First-principles data

langasite-type Ca3Ga3TaSi2O14 | PBE+D3 | K0: 106 GPa
orthorhombic B4 Mn3 (Immm) | LDA | formation enthalpy: -0.4 eV per atom [experiment: formation enthalpy = -236.4 kJ/mol, or -0.35 eV/atom (orthorhombic, 298 K)]
α-As2Te3 | BEEF-vdW | average volume per atom: 32 Å^3/atom [experiment: volume = 28.25 Å³/atom (diffraction)]
312 MAX phase Ti3GeC2 | PBE | total magnetic moment per atom: 0.0 μ_B/atom
cubic BAs (F-43m) | r2SCAN | E_coh: 4.63 eV per atom
C15 ScIr2 (Fd-3m) | r²SCAN+rVV10, corrected for spin-orbit coupling | formation enthalpy: -0.8 eV per atom [experiment: formation enthalpy = -198.9 kJ/mol (powder, direct synthesis calorimetry)]
orthorhombic La4Ni3O10 (Cmce) | vdW-DF2 | total magnetic moment per atom: 0.1 μ_B/atom
cubic CoSe2 (Pa-3) | PBE0 | calculated lowest direct bandgap: 1.09 eV
cubic Cs2KMnF6 | r2SCAN | Mn spin magnetic moment ms: 3.23 Bohr magnetons
α-MnSO4 | BLYP | formation enthalpy: -1.4 eV per atom [experiment: formation enthalpy = -1066.1 kJ/mol (orthorhombic, 298 K)]
α-GeSe | r²SCAN+D3 (remark: D3 may have made this false) | electronic contribution to the dielectric constant: 12.2
orthorhombic Ba2 In1 Te5 Y1 (Cmc2_1) | B3LYP | formation enthalpy: -1.6 eV per atom
ferroelectric NaNO2 | HSE06 | formation enthalpy: -0.9 eV per atom [experiment: formation enthalpy = -358.7 kJ/mol (298 K)]
orthorhombic Cd1 Cs1 Te3 Tm1 (Cmcm) | vdW-DF3-opt2 | unit-cell parameter a: 4.442 angstrom | b lattice parameter: 16.642 angstrom | unit-cell parameter c: 11.643 angstrom [experiment: a = 4.457, b = 16.824, c = 11.696 Å (293 K, diffraction, on the paper's own axes)]
B4C (Cm) | BEEF-vdW | K0: 237 GPa [experiment: B4C (R-3m): bulk modulus = 248 GPa]
orthorhombic CuGeO3 | B3LYP | calculated E_gap: 4.1 eV [experiment: optical gap = 3.5 eV (roughly, at an unstated temperature, from the absorption edge)]
inverse Heusler Fe2CoGa | r²SCAN+rVV10 | unit-cell parameter a: 5.707 angstrom
Mg2Si (Fm-3m) | B3LYP | unit-cell parameter a: 6.363 angstrom [experiment: a = 6.39 Å (β, cubic, precipitate phase in Al-Mg-Si alloys)]
monazite EuPO4 | BEEF-vdW | unit-cell parameter a: 6.505 angstrom | b lattice parameter: 7.063 angstrom | unit-cell parameter c: 8.227 angstrom | β: 126.10 ° [experiment: b = 6.862 Å (diffraction, on the paper's own axes)]
geikielite (MgTiO3) (R-3) | LDA | calculated lowest direct bandgap: 3.67 eV [experiment: band gap = 3.7 eV (298 K)]
downeyite (SeO2) | SCAN | formation enthalpy: -0.8 eV per atom [experiment: formation enthalpy = -236.1 kJ/mol (298 K)]
cubic Nd1 Pt2 (Fd-3m) | PBE | formation enthalpy: -1.0 eV per atom [experiment: formation enthalpy = -293.8 kJ/mol, or -1.015 eV/atom (powder, direct synthesis calorimetry)]
orthorhombic F3 Sb1 (Ama2) | vdW-DF2 | formation enthalpy: -2.5 eV per atom [experiment: formation enthalpy = -915.5 kJ/mol (orthorhombic, 298 K)]
Zn2SiO4-I | r²SCAN+D4 | unit-cell parameter a: 13.903 angstrom | unit-cell parameter c: 9.271 angstrom [experiment: a = 13.949, c = 9.288 Å (diffraction)]
orthorhombic I3 Zr1 (Pmmn) | MS2 | formation enthalpy: -1.0 eV per atom [experiment: I3 Zr1 (phase not stated): formation enthalpy = -397.48 kJ/mol (298 K)]
rutile-type OsO2 | PBEsol | unit-cell parameter a: 4.453 angstrom | unit-cell parameter c: 3.182 angstrom [experiment: a = 4.5, c = 3.184 Å (rutile, Guinier X-ray diffraction)]
rocksalt AgF | r²SCAN0 | formation enthalpy: -1.2 eV per atom [experiment: formation enthalpy = -204.6 kJ/mol, or -1.06 eV/atom (298 K)]
CaWO4 (I41/a) | r2SCAN | highest Γ-point phonon frequency including LO-TO splitting: 933 1/cm
hexagonal Sn3 Y5 (P6_3/mcm) | vdW-DF3-opt2 | unit-cell parameter a: 8.899 angstrom | unit-cell parameter c: 6.515 angstrom [experiment: a = 8.902, c = 6.536 Å (hexagonal, hP16)]
tetragonal Mn3 O8 Ta2 (I4_1/a) | r²SCAN+U | average volume per atom: 12 Å^3/atom [experiment: volume = 11.81 Å³/atom (100 K, diffraction)]
pyrite-type RuO2 | RPBE | total magnetic moment per atom: 0.0 μ_B/atom
CsBi3Se5 (Pnma) | BLYP | unit-cell parameter a: 23.827 angstrom | b lattice parameter: 4.340 angstrom | unit-cell parameter c: 12.907 angstrom [experiment: a = 22.74, b = 4.171, c = 12.472 Å (293 K, diffraction, on the paper's own axes)]